First-principles data

crystal	symmetry	system	method	calculated band-gap energy [eV]	lab value
Sc4NbCo5	P4/mmm, no. 123	-	HISS	0.00	-
CaZnSO	Pmm2, no. 25	-	HSE06@PBE	2.95	CaZnSO (P63mc): band gap = 4.27 eV (powder, diffuse reflectance)
BeCu3Se2Te2	C2, no. 5	-	vdW-DF-cx	0.00	-
V2O5	P-1, no. 2	-	GW (G0W0@r2SCAN)	3.19	V2O5 (Pmmn): optical gap = 2.31 eV (powder, diffuse reflectance)
Y5ScN6	C2/m, no. 12	-	HSE06 hybrid DFT	1.06	-
AuAgBiSe3	P21/m, no. 11	(010) surface, slab thickness = 8.2 Å	MS-B86bl	0.79	-
BaY2Ag3	P4/mmm, no. 123	(110) surface, slab thickness = 7.9 Å	EV93	0.00	-
Pb2GeTe2Se	C2/c	-	r2SCAN0	1.51	-
Ag3Sn4	C2/m, no. 12	(001) surface, slab thickness = 16.6 Å	DFT-LDA	0.00	-
hexagonal PdTe	-	(11-20) surface, slab thickness = 12.5 Å	HSE06 hybrid DFT	0.00	bulk PdTe (NiAs type, P63/mmc): band gap = 0 eV (a metal, no gap)
WRu2Zn	P4/mmm, no. 123	-	HSE06 hybrid DFT	0.00	-
ordered Hg0.5Zn0.5S	Cm, no. 8	(010) surface, slab thickness = 9.8 Å	r2SCAN meta-GGA	1.58	-
Ni2CuAl4	Amm2	(010) surface, 6.9 Å film	HSE06 hybrid DFT	0.00	-
Mg3Pd4Al2	P-3m1, no. 164	(10-11) surface, slab thickness = 10.3 Å	HSE03	0.00	-
V4Rh	C2/m, no. 12	(001) surface, slab thickness = 13.1 Å	HISS	0.00	-
TaSn2SSe5	Cm, no. 8	-	HSE12	0.00	-